Formula, Space group, Case, Method, Remark, Electron affinity χ [eV], experiment
monoclinic Ba2BiTaO6, -, "(010) surface, film 12.2 angstroms in thickness", GGA-PBE, -, 2.65, -
aluminum nitride (AlN), -, 2D slab, r²SCAN, -, 2.09, -
BaSrO2, P4/mmm, "(110) surface, film 8.2 angstroms in thickness", PBE+D4, -, 1.20, -
GaAlNAs, P3m1, "(11-20) surface, film 5.4 angstroms in thickness", r²SCAN, -, 4.58, -
chalcopyrite copper aluminum sulfide, -, "(110) surface, film 3.8 angstroms in thickness", GGA-PBEsol, -, 3.36, -
3R-molybdenum ditelluride, -, "2D slab, 2-layer stack", PW91, doubtful, 3.85, "MoTe2 (P63/mmc): electron affinity 4.14 eV (film, 5.6 nm, UPS valence edge combined with the Tauc gap)"
gadolinium oxyselenide (Gd2O2Se), I4/mmm, "(101) surface, film 3.6 angstroms in thickness", GGA-PBEsol, -, 2.36, -
Ga4As3Sb, Cm, "(010) surface, film 10.2 angstroms in thickness", vdW-DF-cx, -, 3.77, -
MgCdZn2S4, P3m1, "(11-20) surface, film 3.9 angstroms in thickness", r²SCAN, -, 3.17, -
Ge2SSe, Pmc21, "sheet, 1 layer", rev-vdW-DF2, -, 3.48, -
HfSSe, -, "neutral Hf-site vacancy in a sheet, supercell of 36 atoms", HSE, -, 6.42, -
Zn2PBr, P3m1, "2D slab, 2-layer stack", PBEsol+D3(BJ), doubtful, 4.04, -
Ga2AsSb, -, "thin (11-20)-oriented layer, t_film ≈ 8 Å, surface ∥ parent {110}_cubic", LDA, -, 4.22, -
monoclinic indium monoselenide, -, "2D slab, 2-layer stack", LDA, -, 4.25, "InSe (layered, R3m): electron affinity 4.45 eV (few layers)"
In2GaAlAs4, Cm, "(010) surface, film 6.3 angstroms in thickness", MS2, -, 4.66, -
Y2Hf2O7, C2/m, "(010) surface, 9.4 Å film", GGA-PBEsol, -, 2.18, -
pyrite-type iron diselenide, -, "(001) surface, film 11.4 angstroms in thickness", GGA-PBEsol, doubtful, 4.61, -
InGaTe5, I-4, "(100) surface, film 7.9 angstroms in thickness", GGA-PBEsol, -, 4.13, -
CsKBr2, -, "thin (11-20)-oriented layer, thickness ~7 Å, Rb replacing the outermost Cs atoms", GGA-PBE, -, 1.77, -
Sn4S5Se3, Pm, "2D slab, 2-layer stack", PBE+D3(BJ), doubtful, 5.16, -
wurtzite InSb, P63mc, "(11-20) surface, 9.2 Å film", rev-vdW-DF2, -, 4.01, "InSb (zincblende, F-43m): electron affinity 4.59 eV (298 K)"
β-Si3N4, P63/m, "(0001) surface, 4.4 Å film", revPBE+D3(BJ), -, 4.39, Si3N4 (amorphous): electron affinity 2.1 eV
B1 magnesia, -, "(110) surface, film 19.3 angstroms in thickness", GGA-PBE, -, 2.52, MgO (Fm-3m): electron affinity 1 eV
GeAsSe, -, "neutral Ge-site vacancy (site 2 of 2) in a sheet, supercell of 24 atoms", GGA-PBE, -, 4.37, -
Cd4HgS5, R3m, "(11-20) surface, film 4.2 angstroms in thickness", GGA-PBE, -, 4.03, -
magnesium telluride (MgTe), -, "thin (11-20)-oriented layer, thickness: approx. 9 Å", HSE, -, 2.98, -
Sc3Sb3SeS2Te6, -, 2D slab, HSE, doubtful, 3.20, -
rhombohedral molybdenum disulphide, -, "2D slab, 2-layer stack", r²SCAN, doubtful, 4.29, MoS2 (P63/mmc): electron affinity 4 eV
wurtzite aluminum antimonide, -, "(11-20) surface, film 4.4 angstroms in thickness", GGA-PBE, -, 3.78, "AlSb (zincblende, F-43m): electron affinity 3.6 eV (300 K)"
lithium metasilicate (Li2SiO3), Cmc2_1, "(110) surface, film 14.0 angstroms in thickness", HSE06@PBE, -, 1.19, -
arsenic selenide (As2Se3), -, "neutral Se on the As site in a sheet, supercell of 30 atoms", GGA-PBEsol, doubtful, 4.56, -
ScTlS2, P6_3/mmc, "(11-20) surface, film 3.8 angstroms in thickness", GGA-PBE, -, 3.19, -